First-principles data

We ran GGA-PBEsol on Ca2MnS3 [C2/m, #12] (at 2 gigapascals) and found that its largest single-site spin moment (m_max) is 4.181 μ_B.

We ran r²SCAN+rVV10 on Hf2TiSe3Te3 [P3m1, #156] and found that its N(E) within ~0.2 eV of E_F is 0.223 states/eV per atom.

We ran sX-LDA on Cd3SbCl3 [Pm-3m, #221] and found that its N(E) within ~0.2 eV of E_F is 0.032 states/eV per atom.

We ran GGA-PBEsol on MoP2 [Cmc21, #36] and found that its mean atomic volume is 14.4 Å³ per atom.

When PbZrN2 [R-3m, #166] is calculated with LDA (remark: doubtful: the gap is so narrow that the bands may be inverted), the electron band mass is 1.37 m_e.

We ran HSE03 on SrCo2O3 [Cmmm, #65] (+2.25% shear deformation between [001] and [010]) (remark: doubtful) and found that its magnetization M is 0.60 μB per atom.

When Nb2SSeTe2 [P3m1] is calculated with revTPSS (remark: doubtful: it includes the strain energy of another functional's geometry), the enthalpy of formation is -0.70 eV per atom.

We ran r²SCAN on Mn2AlIn [P4/mmm] and found that its enthalpy of formation is -0.09 eV per atom.

We ran optB88-vdW on CoNi3Cu2 [P-3m1, #164] (remark: doubtful: it includes the strain energy of another functional's geometry) and found that its enthalpy of formation is 0.05 eV per atom.

We ran HSE on In4AlAs5 [Cm, #8] (biaxial ε_∥ = -0.75%, (100) plane) and found that its calculated E_g (direct) is 0.874 eV, its strain energy per atom is 1.178 meV/atom and its mean in-plane normal stress in the tension-positive convention is -0.914 GPa.

We ran r²SCAN on Cu2CdSnS2Se2 [C2] and found that its enthalpy of formation is -0.49 eV per atom.

We ran vdW-DF3-opt1 on MnP-type MoAs (+1.5% [010] uniaxial strain) and found that its N(E) within ~0.2 eV of E_F is 0.597 states/eV per atom.

When Ga4SeS3 [Cmmm, #65] is calculated with PET-OMAD-S (machine-learned potential), the modulus of rigidity (Hill average) is 25.47 GPa, the VRH-averaged elastic modulus E is 68.01 GPa, the polycrystalline Poisson's ratio ν (Hill average) is 0.335, the v_L (polycrystal) is 4.454 km/s, the transverse elastic wave velocity in the polycrystal is 2.219 km/s and the elastic Debye temperature θ_D is 281.7 K.

When Nb6GaPb [Pm-3, #200] is calculated with GGA-PBEsol, the N(E) within ~0.2 eV of E_F is 1.453 states/eV per atom.

We ran GGA-PBEsol on Hf8Ru3Ni [P4/mmm] and found that its single-crystal elastic constant C33 is 217.2 GPa, its single-crystal elastic constant C44 is 72.54 GPa, its polycrystalline Poisson's ratio ν (Hill average) is 0.300, its v_L (polycrystal) is 4.280 km/s, its transverse elastic wave velocity in the polycrystal is 2.289 km/s and its elastic Debye temperature θ_D is 291.4 K.

We ran r²SCANh on Mg4Nb2Se9 [P63/m] and found that its calculated E_g (direct) is 1.931 eV.

When AlCl3 [P21/c, #14] (at 8 gigapascals) is calculated with HSE06+D3(BJ), the calculated E_g (direct) is 5.636 eV and the harmonic mean of the directional hole effective masses is 1.209 m_e.

When Sc2HfNiCu2Al3 [Amm2, #38] (biaxial ε_∥ = +1.2%, (001) plane) is calculated with PET-OMat-S (machine-learned potential), the strain energy per atom is 2.560 meV/atom and the mean in-plane normal stress in the tension-positive convention is 2.010 GPa.

When CdSn3Se4 [R-3m, #166] is calculated with r²SCAN, the mean atomic volume is 26.2 Å³ per atom.

We ran LDA on Bi2STe2 [Cm] and found that its enthalpy of formation is -0.23 eV per atom.

We ran r²SCAN on AlNbCN [P-6m2, #187] and found that its mean atomic volume is 10.0 Å³ per atom.

We ran LAK on Ta2TiWCo8 [P-4m2] (at 4 GPa) (remark: doubtful) and found that its N(E) within ~0.4 eV of E_F is 0.891 states/eV per atom, its spin polarization P close to the Fermi level is -5.00 % and its largest single-site spin moment (m_max) is 1.689 μ_B.

When AgNbS3 [P21/m, #11] is calculated with r²SCAN+D3(BJ), the enthalpy of formation is -0.81 eV per atom.

Experimentally, TiS (R-3m) has a volume of 14.86 Å³/atom (diffraction). When TiS [I41md, #109] is calculated with MACE-MPA-0 (machine-learned potential), the mean atomic volume is 14.8 Å³ per atom.

When Cs6H2ClF3 [Cm] is calculated with r²SCAN, the bulk modulus B is 16 GPa.

When LiMoPO [Pmma, #51] (biaxial ε_∥ = -2.4%, (100) plane) is calculated with OFR2, the mean atomic volume is 13.6 Å³ per atom.

When CaGa4O7 [C2/c, #15] (+0.5% [010] uniaxial strain) is calculated with GLLB-SC, the electron band mass is 0.42 m_e.

When MgTa2S4 [Pnnm, #58] is calculated with SOGGA, the harmonic mean of the directional hole effective masses is 0.565 m_e.

When CsBiSSe [R3m, #160] (biaxial ε_∥ = -0.8%, (0001) plane) is calculated with HSE, the mean atomic volume is 31.9 Å³ per atom.

We ran GGA-PBEsol on WPt5 [P4/mmm, #123] (same cell size and shape as CrPt5) and found that its single-crystal elastic constant C44 is 131.0 GPa, its polycrystalline Poisson's ratio ν (Hill average) is 0.354, its v_L (polycrystal) is 4.902 km/s, its transverse elastic wave velocity in the polycrystal is 2.328 km/s and its elastic Debye temperature θ_D is 320.8 K.

When SnSi3 [P3m1, #156] is calculated with GGA-PBEsol, the N(E) within ~0.4 eV of E_F is 0.126 states/eV per atom.

Experimentally, Nb2O5 (orthorhombic, Pbam) has a band gap of 3.5 eV. When M-Nb2O5 is calculated with MGGAC, the calculated E_g (direct) is 2.671 eV.